Mn$_5$O$_8$ (C2/m); harmonic phonons (r2SCAN+U+rVV10, with PBEsol+U's Born charges); softest zone-centre optic mode frequency (r²SCAN+U, negative when imaginary) 178 cm^-1; highest Γ-point phonon frequency without LO-TO splitting (r2SCAN+U) 700 cm^-1; r2SCAN+U frequency of the lowest cell-doubling zone-boundary phonon (imaginary modes listed as negative) 63 cm^-1; largest imaginary phonon frequency (r2SCAN+U, reported as negative, 0 if none) 0 cm^-1; phonon ω$_{max}$ (r2SCAN+U) 721 cm^-1; ⟨ω$_{ph}$⟩ (r2SCAN+U) 403 cm^-1
α-MnMoO4 (C2/m); harmonic phonons (r2SCAN+U, with PBEsol+U's Born charges); softest zone-centre optic mode frequency (r²SCAN+U, negative when imaginary) 19 cm^-1; highest Γ-point phonon frequency without LO-TO splitting (r2SCAN+U) 951 cm^-1; r2SCAN+U frequency of the lowest cell-doubling zone-boundary phonon (imaginary modes listed as negative) -39 cm^-1; largest imaginary phonon frequency (r2SCAN+U, reported as negative, 0 if none) -39 cm^-1; phonon ω$_{max}$ (r2SCAN+U) 986 cm^-1; vs experiment: highest zone-centre phonon 944 cm⁻¹ (powder, Raman spectroscopy)